At the DFT-r2SCAN level, Zr2TiNb6 (space group Fmmm) (at p = 6 GPa) shows a density of states within about 0.2 eV of the Fermi energy of 1.482 states/eV per atom.

At the WC level, molybdenum (Mo) (space group Im-3m) ((110)-plane biaxial strain: +1.6%, cell clamped out of plane) shows a density of states within about 0.2 eV of the Fermi energy of 0.646 states/eV per atom, a mean magnitude of the group velocity on the Fermi surface of 7.531 10⁵ m/s, a ħω_p (directional average) of 8.315 eV and a direction-averaged resistivity scaling figure of merit (ρ0λ) of 6.281 10⁻¹⁶ Ω m². Measurements on Mo (Im-3m) find a product of resistivity and mean free path of 6.2 10⁻¹⁶ Ω m² (film, 295 K, by Fuchs' model, Fuchs-Sondheimer fit of resistivity against thickness). Measurements on unstrained Mo (Im-3m) find a plasma energy of 7.46 eV (Drude fit by eye to infrared optical constants).

According to HSE06+D3(BJ), Au3SF2 (space group Immm) (+2.4% uniaxial strain along [100]) has a density of states within about 0.2 eV of the Fermi energy of 0.167 states/eV per atom, an elastic strain energy of 2.413 meV atom⁻¹ and a uniaxial stress σ (positive in tension) of 1.952 GPa.

At the BEEF-vdW level, ScPdAg (space group Cmcm) shows a density of states within about 0.2 eV of the Fermi energy of 0.523 states/eV per atom.

At the r2SCAN+rVV10 level, CuZnSb (space group Cmcm) (lattice fixed to that of CuZnBi) shows a density of states within about 0.2 eV of the Fermi energy of 0.271 states/eV per atom.

At the SOGGA level, Sr3PdAs4 (space group Immm) ((001) biaxial strain, ε = +1.2%) shows a density of states within about 0.2 eV of the Fermi energy of 0.294 states/eV per atom, an elastic strain energy of 1.939 meV atom⁻¹ and an average in-plane stress (σxx + σyy)/2 (tensile > 0) of 1.034 GPa.

According to DFT-PBEsol, La2SnSe (space group P4/mmm) has a density of states within about 0.2 eV of the Fermi energy of 0.288 states/eV per atom, a mean magnitude of the group velocity on the Fermi surface of 4.308 10⁵ m/s, a polycrystalline shear modulus in the Voigt-Reuss-Hill approximation of 31.39 GPa, a Young's modulus E in the Hill approximation of 80.15 GPa, an elastic stiffness constant C11 of 95.27 GPa and an elastic stiffness constant C12 of 66.45 GPa.

According to optB86b-vdW, BaMgCu2P2 (space group P-3m1) ((11-20)-plane biaxial strain: +1%, cell clamped out of plane) has a density of states within about 0.2 eV of the Fermi energy of 0.119 states/eV per atom.

At the DFT-r2SCAN level, TaAl (space group P63/mmc) shows a density of states within about 0.2 eV of the Fermi energy of 0.427 states/eV per atom, a mean magnitude of the group velocity on the Fermi surface of 6.305 10⁵ m/s, a ħω_p (directional average) of 5.470 eV, an in-plane Drude plasma frequency of 6.221 eV, a Drude plasma energy ħω_p along the c axis of 3.516 eV and a direction-averaged resistivity scaling figure of merit (ρ0λ) of 11.57 10⁻¹⁶ Ω m².

According to OFR2, Ta2CoRu5 (space group I4/mmm) (at p = 3 GPa) has a density of states within about 0.2 eV of the Fermi energy of 1.075 states/eV per atom.

At the r2SCAN+D3(BJ)-ATM level, YHfN2 (space group R-3m) shows a density of states within about 0.2 eV of the Fermi energy of 0.213 states/eV per atom and a mean magnitude of the group velocity on the Fermi surface of 9.198 10⁵ m/s.

At the DFT-r2SCAN level, ZrV3C2N2 (space group Pmmm) shows a density of states within about 0.2 eV of the Fermi energy of 0.579 states/eV per atom.

According to DFT (LDA), NaNSe3 (space group R-3c) has a density of states within about 0.2 eV of the Fermi energy of 0.712 states/eV per atom.

According to DFT (LDA), HfNbCr4 (space group F-43m) ((110) biaxial strain, ε = +3%) has a density of states within about 0.2 eV of the Fermi energy of 0.727 states/eV per atom.

According to DFT-PBEsol, Ca2N2S (space group C2/c) (+1.6% [010] uniaxial strain, lateral dimensions fixed) has a density of states within about 0.2 eV of the Fermi energy of 0.509 states/eV per atom, an elastic strain energy of 1.133 meV atom⁻¹ and a uniaxial stress σ (positive in tension) of 1.305 GPa.

At the rSCAN level, L13 Pt3Cu shows a density of states within about 0.2 eV of the Fermi energy of 0.790 states/eV per atom and a mean magnitude of the group velocity on the Fermi surface of 5.221 10⁵ m/s.